Computed values

At the RPBE level, AlB2-type NbB2 shows a lattice constant a of 3.124 Å and a lattice constant c of 3.342 Å. Measurements on it find a = 3.11, c = 3.268 Å (powder, 300 K, X-ray diffraction).